Computed values

With DFT (PBE), we obtain for fluorite-type AuGa2 a density of states within about 0.2 eV of the Fermi level of 0.309 states/eV per atom, a mean Fermi velocity of 11.21 10⁵ m/s, a Drude plasma energy (mean over directions) of 7.657 eV and a resistivity times mean free path, ρλ (mean over directions) of 10.20 10⁻¹⁶ Ω m². With PET-MAD-S 1.6 (machine-learned potential), we obtain for fluorite-type LaH2 [Fm-3m] (-0.5% biaxial strain in the (001) plane) an energy relative to the unstrained cell of 0.255 meV/atom and a mean in-plane stress, positive in tension of -0.492 GPa. With PET-MAD-S 1.6 (machine-learned potential), we obtain for B2 RuGa (remark: without LO-TO splitting) a top optical phonon of 211 cm⁻¹. With PW91, we obtain for CaNi2P2 [I4/mmm] (on the lattice of CaNi2Si2) a density of states within about 0.2 eV of the Fermi level of 0.482 states/eV per atom. With PET-OMAD-S (machine-learned potential), we obtain for orthorhombic Rb6Te2Se [No. 71] an energy of formation of -1.00 eV per atom. With DFT (PBEsol), we obtain for orthorhombic HfSi2 [No. 63] (on the lattice of TiSi2) a density of states within about 0.2 eV of the Fermi level of 0.181 states/eV per atom. With DFT (PBEsol), we obtain for tetragonal HfMoTi2N4 [No. 119] (remark: without LO-TO splitting) a top optical phonon of 600 cm⁻¹. Calculations on rhombohedral KAsS2 [No. 166] with PET-OMat-S (machine-learned potential) yield a bulk modulus of 46 GPa. Calculations on rhombohedral InAlN2 [No. 166] with DFT (PBEsol) (remark: without LO-TO splitting) yield a top optical phonon of 607 cm⁻¹. With rev-vdW-DF2, we obtain for hexagonal BN [No. 187] (-3% biaxial strain in the (0001) plane) a computed smallest direct gap of 4.704 eV. As measured, BN (hexagonal (h-BN), P63/mmc) has a smallest direct gap of 6.4 eV (film, 300 K, photocurrent spectroscopy). With DFT (PBEsol), we obtain for rocksalt ZrN [No. 225] (+1.5% uniaxial strain along [110], other dimensions held) a resistivity at 300 K of 12.2 μΩ cm. In the lab, unstrained ZrN (cubic (A1), Fm-3m) shows a resistivity of 13.6 μΩ cm. With DFT (PBEsol), we obtain for rhombohedral ZrMoSi2 [No. 166] a volume of 17.0 Å³ per atom. With r2SCAN meta-GGA, we obtain for B20 PtAl [No. 198] (at 1.5 GPa) a computed band gap of 0.00 eV. Experiment gives PtAl (cubic chiral B20 (FeSi type), P213) at ambient pressure a band gap of 0 eV (metallic, no gap). With r2SCAN meta-GGA, we obtain for CaSi2 [I41/amd] a volume of 20.4 Å³ per atom. In experiments on CaSi2 (P-3m1), the volume is 22.25 Å³/atom (diffraction). Calculations on cubic Li4HCl3 [No. 221] with DFT (PBE) yield a transverse speed of sound in a polycrystal of 3.503 km/s and an elastic Debye temperature of 461.3 K. Calculations on Mg4Ag4SbAs3 [P-43m] with DFT-LDA (remark: doubtful: it includes the strain energy of another functional's geometry) yield an energy of formation of -0.22 eV per atom.